{"compound": "Pd2InSb", "space_group": "Pmma, orthorhombic", "method": "PBE", "crystal density [g/cm^3]": 8.960, "⟨d_NN⟩ [Å]": 2.758, "a-axis length [Å]": 5.623, "lattice constant b [Å]": 4.186, "lattice constant c [Å]": 7.077, "mean bond length between the Pd site and its 8 nearest neighbours [Å]": 2.781}
{"compound": "rock salt LuSe", "method": "PBE", "crystal density [g/cm^3]": 9.447, "⟨d_NN⟩ [Å]": 2.815, "a-axis length [Å]": 5.631, "mean bond length between the Se site and its 6 nearest neighbours [Å]": 2.815, "measured": "a = 5.576 Å (diffraction)"}
{"compound": "CuBiTe2", "space_group": "R3m, rhombohedral", "method": "PBE", "crystal density [g/cm^3]": 6.501, "⟨d_NN⟩ [Å]": 2.747, "a-axis length [Å]": 4.474, "lattice constant c [Å]": 23.32, "first-shell ⟨d⟩ at the Te site [Å]": 2.828}
{"compound": "SnO2", "space_group": "C2/m", "method": "PBE", "crystal density [g/cm^3]": 5.716, "⟨d_NN⟩ [Å]": 2.017, "a-axis length [Å]": 13.24, "lattice constant b [Å]": 4.028, "lattice constant c [Å]": 6.884, "angle between the a and c axes of the conventional cell [degrees]": 107.4, "measured": "SnO2 (cassiterite, P42/mnm): density = 7.02 g/cm³"}